cubic perovskite cesium calcium chloride by PBE+D3 → theoretical band gap Eg 5.49 eV
GaP (gallium phosphide) by DFT-PBEsol → theoretical direct band gap 1.79 eV [measured: smallest direct gap = 2.77 eV (E0 transition)]
Tl3VS4 (I-43m) by DFT-PBE → volume 28.3 Å^3/atom [measured: volume = 26.41 Å³/atom (diffraction)]
cubic scandium fluoride by r2SCAN+D3 → volume 16.3 Å^3/atom [measured: volume = 16.15 Å³/atom (300 K, diffraction)]
scheelite-type barium tungstate by r2SCAN+D3 → highest phonon frequency as q → 0 including the nonanalytic term 940 cm⁻¹
monoclinic ZrSe3 (zirconium triselenide) (P21/m) by MS2 → formation energy per atom -1.17 eV/atom
NaCl-type cerium monosulfide by r2SCAN0 → unit-cell parameter a 5.805 Å [measured: a = 5.778 Å]
Yb2CdS4 (Fd-3m) by vdW-DF-cx → unit-cell parameter a 11.049 Å [measured: a = 11.068 Å (spinel)]
alpha-molybdenum disilicide by r2SCAN+D3 → formation energy per atom -0.54 eV/atom [measured: formation enthalpy = -31.48 kcal/mol (298 K)]
α-ferric oxide (R-3c) by r2SCANh → m_spin(Fe) 3.87 μ_B [measured: ordered moment = 5 μB (α, corundum, for Fe)]
MgO (magnesium oxide) by DFT-r2SCAN → formation energy per atom -3.00 eV/atom [measured: formation enthalpy = -3.118 eV/atom (NaCl type, 298 K)]
monoclinic SrMgF4 (strontium magnesium fluoride) (P21), geometry: r2SCAN by B3LYP → theoretical band gap Eg 9.33 eV
AlB2-type chromium diboride by RPBE → B0 234 GPa [measured: bulk modulus = 240.2 GPa (single crystal, 300 K, rectangular parallelepiped resonance)]
orthorhombic Fe7C3 (Pnma) by r2SCAN+rVV10 → m_spin(Fe) 2.43 μ_B
CdI2-type titanium dichloride by AM05 (remark: it relaxed far from the starting structure) → volume 28.6 Å^3/atom
β-potassium borohydride by vdW-DF2 → volume 12.2 Å^3/atom [measured: volume = 12.01 Å³/atom (diffraction)]
CaNb2O6 (Pbcn), on the r2SCAN structure by evGW0 → theoretical band gap Eg 6.10 eV
monoclinic Pr2Te4O11 (C2/c) by DFT-PBEsol (remark: 4f levels left out) → theoretical band gap Eg 3.23 eV
monoclinic NbF5 (niobium pentafluoride) (C2/m) by DFT-PBE (remark: it relaxed far from the starting structure) → unit-cell parameter a 10.455 Å, lattice constant b 15.333 Å, cell parameter along the c axis 5.954 Å, interaxial angle β 91.01 ° [measured: a = 9.627, b = 14.456, c = 5.128 Å (293 K, powder XRD, on the paper's own axes)]
AlN (F-43m) by LAK → long-wavelength transverse optical (TO) phonon frequency 667 cm⁻¹ [measured: zone-centre TO phonon = 655 cm⁻¹ (zincblende)]
wulfenite (lead molybdate) (I41/a) by PBE+U (remark: without LO-TO splitting) → maximum zone-center phonon frequency (no LO-TO splitting) 857 cm⁻¹ [measured: highest zone-centre phonon = 866 cm⁻¹ (powder, Raman)]
half-Heusler HfPdSn by HSE06+D3 → volume 20.2 Å^3/atom [measured: volume = 20.83 Å³/atom (diffraction)]
KCl (potassium chloride) by r2SCAN+rVV10 → formation energy per atom -2.29 eV/atom [measured: formation enthalpy = -435.9 kJ/mol (sylvite, 298 K)]
beta-RuP4 (P-1) by vdW-DF3-opt2 → volume 15.6 Å^3/atom [measured: volume = 15.44 Å³/atom (diffraction)]
scheelite YLF by PBE+D3 (remark: the highest of several in any direction) → Γ-point LO phonon wavenumber 570 cm⁻¹
CrSb2 (Pnnm) by DFT-HSE06 → formation energy per atom -0.12 eV/atom
PbB4O7 (Pmn21) by rVV10 → unit-cell parameter a 10.945 Å, lattice constant b 4.504 Å, cell parameter along the c axis 4.297 Å [measured: a = 10.86, b = 4.463, c = 4.251 Å (293 K, diffraction, on the paper's own axes)]
tetragonal Li2PbGeS4 (I-42m) by HSEsol → unit-cell parameter a 6.481 Å, cell parameter along the c axis 7.670 Å [measured: a = 6.522, c = 7.76 Å]
tetragonal CoTa2O6 (cobalt tantalate) (P42/mnm) by PBE+D3 (remark: D3 may have made this false) → unit-cell parameter a 4.781 Å, cell parameter along the c axis 9.151 Å [measured: a = 4.736, c = 9.173 Å (powder X-ray diffraction at room temperature)]
B2 HfCo by r2SCAN+D3 → magnetic moment 0.48 Bohr magnetons per atom
monoclinic PbSiO3 (lead metasilicate) (P2/c) by revPBE+D3 → theoretical direct band gap 3.25 eV
HoN (Fm-3m), on the r2SCAN structure by LC-ωPBE (remark: 4f levels left out) → theoretical direct band gap 6.11 eV [measured: HoN (Fm-3m): smallest direct gap = 1.48 eV (film, optical spectroscopy)]